Zr2MoAu [#225], +3% biaxial strain in the (001) plane by HSE06 hybrid DFT (remark: without LO-TO splitting) => highest-frequency Γ mode without LO–TO splitting 206 cm-1
CaGaH5 [#4], +1% biaxial strain in the (001) plane by SevenNet-l3i5 (machine-learned potential) => average in-plane stress (tensile positive) 0.463 GPa
MgTiN2 [#166] by SCAN => volume per atom 10 Å³/atom
CdPb3Te4 [#25] by PBE0 => theoretical band gap 1.2 eV
alpha-cristobalite SiO2 [P41212], +1% uniaxial strain along [001] by HSE06 hybrid DFT => volume per atom 15 Å³/atom; vs lab value: unstrained SiO2 (P41212): volume 14.27 Å³/atom (diffraction)
AlB3N4 [#115] by r2SCAN meta-GGA => lattice parameter a 2.671 Å, length of lattice vector c 7.766 Å, crystal density 3.461 g cm⁻³, average nearest-neighbour interatomic distance 1.626 Å, shortest Al–X distance (X in the first shell) 1.813 Å, longest Al bond length in the first coordination shell 1.813 Å
SnSi2Ge3 [#8], +1% biaxial strain in the (001) plane by rVV10 => ΔE vs. the undeformed cell 1.847 meV per atom, average in-plane stress (tensile positive) 1.180 GPa
CoNi3Pt2 [P3m1] by EAM (force field) => G_Hill 59.49 GPa, aggregate Young's modulus Y (VRH) 160.8 GPa, C11 267.9 GPa, C12 142.4 GPa, C13 128.4 GPa, C33 294.6 GPa